Simulation summary

compound, space group, case, functional, remark, result, experiment
Mn4Ru2SiGe, P-4m2, -, revTPSS, "doubtful: the average over energy may be far from the value at the Fermi level itself, and can even change the other way", spin polarization near E_F 85.06 %, -
GeSnSi2O8, "P2/m, monoclinic", -, PBE+D3, -, heat of formation -2.01 eV per atom, -
FeSb2(001) surface, "Pnnm, orthorhombic", 4.7 Å thick layer, DFT-PBE, doubtful, electron work function 4.09 eV, -
PbFe2ZrO6, "R3, rhombohedral", "Ca(Pb), sublattice concentration 1/4", DFT-PBE, -, substitution energy -4.37 eV, -
TaMoSe3Te, P3m1, "V substituting for Ta, 1 in 4", PBE+D3(BJ), -, cell length a 3.397 Å; cell length c 12.80 Å; mean distance between the dopant and its 6 nearest neighbours 2.537 Å; change in average atomic volume -0.962 %, -
GaAl2N3, Cmc21, "C substituting for N (next to 2 Al and 2 Ga), 1 in 18", DFT-PBEsol, -, cell length a 9.394 Å; unit-cell parameter b 5.446 Å; cell length c 5.094 Å; mean distance between the dopant and its 4 nearest neighbours 1.962 Å; change in average atomic volume 0.928 %, -
tetragonal PbTiO3, P4mm, -, DFT-PBEsol, doubtful, cell length c 4.260 Å, "a = 3.904, c = 4.152 Å (tetragonal perovskite, 300 K)"
Co2NiSi6(100) surface, "I4/mmm, tetragonal", 7.5 Å thick layer, DFT (LDA), -, density of states within about 0.2 eV of the Fermi energy 0.567 states/eV per atom, -